DFT results

GGA-PBEsol predicts that h-BN-like Al₀.₇₅Sc₀.₂₅N with 4.17% Lu substitution on the cation sublattice, layers constrained to be planar (stress-free, Al₃₄Sc₁₂Lu₂N₄₈ SQS supercell, one configuration) (remark: not checked against measurements) has a unit-cell edge length a of 3.423 Å and a lattice constant c of 4.283 Å.
GGA-PBEsol predicts that perovskite-phase CaTiO₃ ((111) film at 0% biaxial strain, space group Pmn21, pseudocubic axes a ≤ b ≤ c) (remark: not checked against measurements) has a unit-cell edge length a of 3.788 Å, a lattice constant b of 3.820 Å, a lattice parameter c of 3.820 Å, a V/Z of 55.28 Å3, a ⟨B–X–B⟩ angle (B = octahedral cation, X = bridging anion) of 153.9 ° and a maximum absolute deviation of the lattice angles α, β, γ from 90° of 0.5 °.
HSE gives Ti-substituted Pca2₁ HfO₂, 12.5% of cation sites (stress-free, Hf₂₈Ti₄O₆₄ SQS supercell, one configuration) (remark: not checked against measurements) a unit-cell edge length a of 5.256 Å, a b of 4.992 Å and a lattice constant c of 5.039 Å.
RPBE predicts that cubic LiAg₂Ge (Fm3̄m, #225) has a lattice parameter along the a axis of 6.524 Å. In the lab, it shows a = 6.326 Å (diffraction).
r²SCAN predicts that Ti-substituted Pca2₁ Hf₀.₅Zr₀.₅O₂, 6.25% of cation sites ((001) film, 0% biaxial strain, one Hf₁₅Zr₁₅Ti₂O₆₄ SQS) (remark: not checked against measurements) has a unit-cell edge length a of 5.265 Å, a b of 5.031 Å and a lattice constant c of 5.065 Å.
r²SCAN+rVV10 gives La-doped anatase TiO₂ with 2 La substituting for Ti and 1 oxygen vacancy per 16 formula units (relaxed to zero stress, lowest-energy configuration sampled, SG P1, axes as in ideal anatase, a ≤ b) (remark: not checked against measurements; the anatase cell is partly reconstructed; functionals give different space groups) a unit-cell edge length a of 3.783 Å, a lattice constant b of 3.845 Å, a lattice parameter c of 9.714 Å, a V/Z of 35.32 Å3 and a maximum absolute deviation of the lattice angles α, β, γ from 90° of 1.1 °.
r²SCAN predicts that orthorhombic ZrMoGe (Pnma, #62) (lattice constants ordered as b < a < c) has a lattice parameter along the a axis of 7.029 Å, a lattice constant b of 3.573 Å and a lattice parameter c of 8.344 Å.
r²SCAN predicts that hexagonal ZrBe₂ (P6/mmm, #191) (remark: the lattice has imaginary phonons at 295 K in one or more functionals) has a lattice parameter along the a axis of 3.8155 Å and a lattice parameter c of 3.2484 Å. When it is measured, a = 3.82, c = 3.25 Å (AlB2 type).
r²SCAN+rVV10 predicts that Mg/Nb co-doped zinc-blende GaN (16.7% Mg and 8.33% Nb, as fractions of cation sites) (stress-free, Ga₃₆Mg₈Nb₄N₄₈ SQS supercell, one configuration) (remark: not checked against measurements) has a unit-cell edge length a of 4.555 Å.
r²SCAN predicts that Zr-doped wurtzite Al₀.₇₅Sc₀.₂₅N with Zr on 12.5% of cation sites and charge-compensating vacancies on 4.17% of cation sites (stress-free, Al₂₈Sc₁₂Zr₆N₄₈ SQS supercell, one configuration) (remark: not checked against measurements) has a unit-cell edge length a of 3.336 Å and a lattice constant c of 4.876 Å.
GGA-PBEsol predicts that zinc- and silicon-codoped wurtzite AlN, with 8.33% and 8.33% of cation sites occupied, respectively ((0001) film, -1% biaxial strain, one Al₄₀Zn₄Si₄N₄₈ SQS) (remark: not checked against measurements) has a unit-cell edge length a of 3.078 Å and a lattice constant c of 5.027 Å.
DFT-LDA gives wurtzite-type AlN with boron substituted on 8.33% of the cation sites ((0001) film, -2% biaxial strain, one Al₄₄B₄N₄₈ SQS) (remark: not checked against measurements) a unit-cell edge length a of 2.985 Å and a lattice constant c of 4.933 Å.